{"formula": "CuCrO2", "sg": "R-3m", "measured": "bulk modulus 156.7 GPa (powder, high-pressure X-ray diffraction)", "xc": "r²SCAN+U", "incompressibility [GPa]": 170}
{"formula": "rhombohedral InGeTe3", "sg": "R-3", "xc": "DFT (PBEsol)", "incompressibility [GPa]": 24}
{"formula": "orthorhombic TiMoNi6", "sg": "Pmm2", "xc": "DFT (r2SCAN)", "incompressibility [GPa]": 233}
{"formula": "orthorhombic Y2InSn3", "sg": "Cmmm", "xc": "DFT (r2SCAN)", "incompressibility [GPa]": 63}